Calculated properties

Crystal & Symmetry & System & experiment & Functional & Remark & Result \\
\hline
AlB3N4 & Imm2 & at 3 GPa & - & GLLB-SC & doubtful & directional harmonic mean hole mass ⟨1/m$_h$*⟩⁻¹ 1.203 mₑ \\
SnNiCuCo & F$\bar{4}$3m, #216 & - & - & PET-OMat-S (machine-learned potential) & - & wavenumber of the lowest-lying optical phonon at the Brillouin zone centre (negative if imaginary) 143.6 cm⁻¹ \\
MoReS2Se2 & P-6m2 & - & - & r2SCAN+D3(BJ) & - & cell volume per atom 19.4 Å³/atom \\
beta-silicon nitride & - & -1% biaxial strain in the (10-10) plane & unstrained Si3N4 (P63/m): volume 10.39 Å³/atom (150 K, diffraction) & SevenNet-0+D3(BJ) (machine-learned potential) & - & cell volume per atom 10.3 Å³/atom \\
Cu$_4$KS$_3$ & P4/mmm, #123 & - & - & DFT-PBEsol & - & cell volume per atom 16.7 Å³/atom \\
ordered Hf$_{0.25}$Zr$_{0.75}$O$_2$ & Pm, #6 & - & - & DFT (LDA) & doubtful: it includes the strain energy of another functional's geometry & enthalpy of formation -3.86 eV/atom \\
FeVSb & F$\bar{4}$3m, #216 & - & - & DFT (LDA) & - & calculated E$_g$ 0.28 eV \\
Hf$_2$SrBaO$_6$ & P4/mmm, #123 & -1.6% biaxial strain in the (110) plane & - & DFT-PBEsol & - & conduction-band effective mass 0.45 mₑ \\
HfSi2O6 & C222 & at 12 GPa & - & DFT-PBEsol & - & directional harmonic mean hole mass ⟨1/m$_h$*⟩⁻¹ 2.124 mₑ \\
V$_4$P$_2$O & P$\bar{6}$m2, #187 & - & - & DFT (r2SCAN) & - & enthalpy of formation -0.90 eV/atom \\
ordered ZnSe$_{0.5}$Te$_{0.5}$ & P3m1, #156 & - & - & DFT-PBE & - & conduction-band effective mass 0.08 mₑ \\
FePtNi2 & Pmma & +3% biaxial strain in the (100) plane, other dimensions held & - & LAK & - & electronic DOS in a window of about ±0.2 eV centered on the Fermi energy 0.501 states/eV per atom; spin polarization near E$_F$ -55.43 %; largest single-site spin moment (m$_{max}$) 3.428 Bohr magnetons \\
GeSb$_2$S$_4$ & I$\bar{4}$m2, #119 & on the lattice of GeSb2Se4 & - & DFT-PBEsol & - & mean NN distance 2.757 Å; first-shell ⟨d⟩ at the S site 2.805 Å \\
WTi & Cmmm, #65 & - & - & DFT (r2SCAN) & - & cell volume per atom 16.0 Å³/atom \\
ordered Cd$_{0.5}$Hg$_{0.5}$Se & R3m, #160 & - & - & PBE+D3(BJ) & doubtful: it includes the strain energy of another functional's geometry & enthalpy of formation -0.34 eV/atom \\
Zn4Se3Te & Cm & - & - & DFT (LDA) & - & calculated E$_g$ 0.84 eV \\